First-principles data

CuBS2 (space group I-42d) by PET-OMAD-S (machine-learned potential) -> volume 13.8 Å³/atom
Heusler MnCo2Sn, -3% biaxial strain parallel to (001) by hybrid DFT (HSE06) (remark: doubtful) -> volume 14.5 Å³/atom [observed: unstrained MnCo2Sn (Fm-3m): volume = 13.57 Å³/atom (diffraction)]
ordered Sr0.5Ca0.5ZrO3 (space group Imm2) by hybrid DFT (HSE06) -> volume 13.4 Å³/atom
In7P2As2Sb3 (space group R3m) by PET-OMat-S (machine-learned potential) -> volume 31.6 Å³/atom
CsKOsO4 (space group I-4) by DFT (PBEsol) -> volume 25.2 Å³/atom
In4SSe (space group C2/m), +2% biaxial strain in the (001) plane by vdW-DF-cx -> volume 27.2 Å³/atom
PtS2Cl6 (space group P-1), under an applied pressure of 8 GPa by r²SCAN+D3(BJ) -> volume 19.8 Å³/atom
MgPd2Al (space group Fm-3m) by DFT (PBEsol) -> volume 14.7 Å³/atom